When HfSiC<sub>2</sub> [No. 160] is calculated with rSCAN, the atomic volume is 13 Å^3/atom.
We ran PBEsol on SnC [P63mc] and found that its enthalpy of formation is 0.7 eV per atom.
We ran PBE on NaCrO<sub>2</sub> (sodium chromite) [No. 12] ([010], [001] shear strain component = +2.25%) and found that its magnetic moment per atom is 0.0 μB/atom.
We ran TPSS on PbSrTi2O6 [Amm2] (remark: doubtful: it includes the strain energy of another functional's geometry) and found that its enthalpy of formation is -2.8 eV per atom.
When a sheet of Ge4SSeTe2 (+3% biaxial strain in its plane) is calculated with LDA, the ionization potential (IP) is 4.7 eV.
We ran PBE+D3(BJ) on 1T-hafnium disulfide (remark: without LO-TO splitting) and found that its highest-frequency Γ mode without LO–TO splitting is 334 1/cm. When it is measured, the highest zone-centre phonon is 337.4 cm⁻¹ (1T, single crystal, 300 K, Raman scattering).
When tetragonal cesium lead iodide (in the unit cell of CsSnI<sub>3</sub>) is calculated with PBEsol, the electron band mass is 0.16 m_e.
When In<sub>2</sub>TeSe [No. 187] is calculated with rSCAN (remark: doubtful: it includes the strain energy of another functional's geometry), the enthalpy of formation is -0.6 eV per atom.
We ran r2SCAN+rVV10 on SnGeSTe [R3m] (+2.25% shear strain between [1-100] and [0001]) and found that its mean nearest-neighbour distance is 2.763 angstrom, its d<sub>min</sub>(Sn–first shell) is 2.718 angstrom and its longest Sn–neighbour distance in the first coordination sphere is 2.727 angstrom.
When Zn<sub>3</sub>SSe<sub>2</sub> [No. 119] is calculated with optB88-vdW, the directionally averaged hole effective mass (harmonic mean) is 0.273 m_e.
We ran GFN1-xTB (tight binding) on SnSiGe<sub>2</sub> [No. 115] (uniaxially strained by -3% along [100]) (remark: without LO-TO splitting) and found that its highest-frequency Γ mode without LO–TO splitting is 350 1/cm.
When Ga4C [Pm-3m] is calculated with MACE-MPA-0 (machine-learned potential), the enthalpy of formation is 0.6 eV per atom.